crystal & symmetry & system & theory & ΔHf [eV atom⁻¹] & experiment \\
\hline
PdIn3 & Cmcm & - & r²SCAN & -0.33 & - \\
Rh2Sb3P3 & No. 148 & - & r²SCAN & -0.43 & - \\
cuprous aluminum tetrachloride & No. 31 & - & r2SCAN+rVV10 & -1.44 & - \\
NbCoSi & No. 216 & - & r²SCAN & -0.62 & - \\
zinc-blende ZnPo & - & - & HSEsol & -0.34 & - \\
Ba2ErInSe3S2 & Cmc21 & - & GGA-PBE & -1.69 & - \\
K2NaSb & F-43m & - & r2SCAN+rVV10 & -0.56 & - \\
FeCoPt2 & No. 123 & - & r2SCAN+rVV10 & -0.23 & - \\
BaNi2S2 & No. 139 & - & r²SCAN & -1.04 & - \\
Li5Zn4Pb & No. 5 & - & r²SCAN & -0.25 & - \\
LaAl3 & Pm-3m & no spin & GGA-PBE & -0.30 & LaAl3 (P63/mmc): formation enthalpy = -176 kJ/mol (powder, direct calorimetry) \\
LiAlSi2N4 & No. 7 & - & GGA-PBE & -1.18 & - \\
Ba4Zr4Te3Se9 & Pm & - & r2SCAN+D3 & -1.84 & - \\
K2MgSi2O6 & No. 121 & - & r²SCAN & -2.79 & - \\
Lu3ScO6 & No. 148 & - & r²SCAN & -3.86 & - \\
alpha-gallium phosphate & - & - & r²SCAN & -2.31 & formation enthalpy = -1413 kJ/mol (trigonal) \\
Cr4Sb3AsO16 & No. 25 & - & r2SCAN+U & -1.94 & - \\
CdIBr & No. 148 & - & GGA-PBE & -0.75 & - \\
RbLiReCl6 & No. 47 & - & r2SCAN+rVV10 & -1.38 & - \\
phosphorus oxybromide & No. 62 & - & HSE06+D3 & -0.81 & formation enthalpy = -458.6 kJ/mol (298.15 K) \\
Bi4Be3O3 & No. 150 & - & r2SCAN+rVV10 & -1.65 & - \\
YCuSi & No. 194 & - & r²SCAN & -0.74 & - \\
Cs2Mn2O5 & No. 199 & - & r2SCAN+U & -1.67 & - \\
Fe3N & C2221 & - & r²SCAN & -0.02 & - \\